Calculated properties

r²SCAN predicts that rhombohedral perovskite LaCuO3 (+2.4% uniaxial strain along [0001]) has a volume of 11.6 Å³/atom. In the lab, unstrained LaCuO3 (R-3c) shows a volume of 11.54 Å³/atom (diffraction).
GGA-PBEsol gives Lu4 S1 Te5 (Pm, no. 6) a volume of 30.7 Å³/atom.
HSE gives Cd2 Cs2 Po2 S1 (C2/m, no. 12) a volume of 40.3 Å³/atom.
GGA-PBEsol predicts that Rb2RuO2Cl4 (I4/mmm) has a volume of 25.4 Å³/atom.
LDA gives Ag1 Ca1 La1 Te3 (P2_1/m, no. 11) a volume of 29.5 Å³/atom.
r²SCAN predicts that C1 N5 Nb6 (R32, no. 155) has a volume of 10.9 Å³/atom.
HSE gives KNaAg2Se2 (P-3m1) a volume of 25.1 Å³/atom.
LDA predicts that Al2 Se3 (Imm2, no. 44) has a volume of 23.7 Å³/atom. As measured, Al2 Se3 (Cc) has a volume of 24.63 Å³/atom (diffraction).